Calculated properties

A (0 0 1)-oriented surface of Hf₃C₂N (Immm, #71) (9.7 Å film) was studied in PBEsol, where its theoretical energy band gap equals 0.00 eV.
A (1 0 0)-oriented surface of GaBP₂ (P4̄m2, #115) (5.3 Å film) was studied in PBE, where its theoretical energy band gap equals 0.00 eV.
A (1 0 0)-oriented surface of MgZn₂SeTe₂ (Imm2, #44) (8.5 Å film) was studied in PBE0@PBE, where its theoretical energy band gap equals 3.57 eV.
A (0 1 0)-oriented surface of ordered Ta₀.₅Nb₀.₅C (R3̄m, #166) (4.7 Å film) was studied in PBE, where its theoretical energy band gap equals 0.00 eV.
Within PBEsol, a (0 1 0)-oriented surface of SnSi₂Ge₃ (Imm2, #44) (12.1 Å film, hydrogen-capped) is found to have a theoretical energy band gap of 0.54 eV.
LaYAl2O6 (P4/mmm) was studied in r²SCAN, where its theoretical energy band gap equals 3.68 eV.
A (1 1 1)-oriented surface of CuAl₃ (Pm3̄m, #221) (4.5 Å film) was studied in r²SCAN, where its theoretical energy band gap equals 0.00 eV.
Within r2SCAN+D4, a sheet of Al2SeS (R3m) (2 layers) is found to have a theoretical energy band gap of 2.04 eV.
ilmenite-type magnesium metastannate was studied in HSEsol, where its theoretical energy band gap equals 4.07 eV. Measurements on MgSnO3 (phase not stated) find an optical gap of 3.38 eV (film, direct allowed, spray-deposited from 1:1 Mg:Sn solution, annealed at 500 C, Tauc plot).
B6PN5 (P31m) was studied in PBEsol, where its theoretical energy band gap equals 3.41 eV.
Within PBEsol, TeSe₂ (P1, #1) (remark: doubtful: the gap is so narrow that the bands may be crossed or inverted) is found to have a theoretical energy band gap of 0.10 eV.
The (010) surface of NaLiGa8 (C2/m) (8.4 Å film) was studied in PBEsol, where its theoretical energy band gap equals 0.00 eV.
Within GLLB-SC, TeSeO₆ (C2, #5) is found to have a theoretical energy band gap of 3.99 eV.
Within PBE+rVV10L, WReSe4 (Cm) is found to have a theoretical energy band gap of 0.00 eV.
Within HSE06@PBE, an isolated sheet of ordered MoS₀.₅Se₁.₅ (Cm, #8) (2 layers) is found to have a theoretical energy band gap of 1.52 eV.
ordered Ga₀.₂₅In₀.₇₅Sb₀.₁₂₅As₀.₈₇₅ (Amm2, #38) was studied in PBEsol, where its theoretical energy band gap equals 0.00 eV.
Within r²SCAN, BaSrOI2 (Ima2) is found to have a theoretical energy band gap of 3.71 eV.
Within HSE06@PBE, ordered AlAs₀.₅P₀.₅ (Pmc2₁, #26) is found to have a theoretical energy band gap of 2.36 eV.
Within r²SCAN, a (1 0 0)-oriented surface of beta-GaAlO₃ (17.9 Å film) is found to have a theoretical energy band gap of 4.08 eV. Experiment gives GaAlO3 (alloy, R-3c) a band gap of 6.45 eV (film, XPS energy-loss onset).
Within r²SCAN, ordered Al₀.₂₅Ga₀.₇₅N (P4̄3m, #215) is found to have a theoretical energy band gap of 2.82 eV. In experiments on Al0.25Ga0.75N (alloy, amorphous), the optical gap is 4.1 eV (film, from transmission cutoff near 300 nm, UV-visible transmission).
Within LDA, a (0 1 0)-oriented surface of ordered Sc₀.₆Al₀.₄N (Immm, #71) (6.6 Å film) is found to have a theoretical energy band gap of 0.69 eV.
A (0 1 0)-oriented surface of monoclinic digallium trisulfide (Cc, #9) (9.8 Å film) was studied in PBEsol, where its theoretical energy band gap equals 1.81 eV. In the lab, bulk Ga2S3 (Cc) shows a band gap of 2.8 eV.
Within HSE06@PBE, Na₂ZnSnO₄ (C2/m, #12) is found to have a theoretical energy band gap of 3.50 eV.
An isolated sheet of orthorhombic germanium(II) selenide (1 layer) was studied in HSE06@PBE, where its theoretical energy band gap equals 1.61 eV. Measurements on GeSe (Pnma) find a band gap of 1.26 eV (nanostructure, 4 layers, diffuse reflectance).
Within HSE06@PBE, 2H-tungsten(IV) sulfide is found to have a theoretical energy band gap of 1.46 eV. When WS2 (P63/mmc) is measured, the band gap is 1.3 eV (2H, bulk).
A (112̄0)-oriented surface of RbO₃Cl (R3m, #160) (12.1 Å film) was studied in HSE06@PBE, where its theoretical energy band gap equals 6.62 eV.
Within PW91, a (101̄0)-oriented surface of wurtzite magnesium telluride (16.0 Å film) is found to have a theoretical energy band gap of 2.39 eV. As measured, bulk MgTe (β, wurtzite, P63mc) has a band gap of 3.49 eV (direct).
An isolated sheet of ε-gallium monotelluride (P6̄m2, #187) (1 layer) was studied in r2SCAN+rVV10, where its theoretical energy band gap equals 1.80 eV. Measurements on GaTe (C2/m) find a band gap of 1.67 eV (nanostructure, 4 layers, room-temperature photoluminescence peak).
Within PBE+D3, an isolated sheet of gamma-indium(II) selenide (1 layer) is found to have a theoretical energy band gap of 1.50 eV. Experimentally, InSe (R3m) has an optical gap of 2.84 eV (nanostructure, 1 layer, 300 K, Photoluminescence).
An isolated sheet of tetradymite-type Sb₂SeTe₂ (1 layer) was studied in HSE06, where its theoretical energy band gap equals 0.99 eV. When bulk Sb2SeTe2 (R-3m) is measured, the band gap is 0.34 eV (296 K, optical transmission).
Within PBE0, TiSi₃O₈ (Immm, #71) is found to have a theoretical energy band gap of 4.41 eV.
Within HSE06@PBE, a (1 0 0)-oriented surface of monoclinic gallium sesquioxide (6.0 Å film) is found to have a theoretical energy band gap of 3.92 eV. When bulk Ga2O3 (β, C2/m) is measured, the optical gap is 4.7 eV (single crystal, (100) face, UV transmission).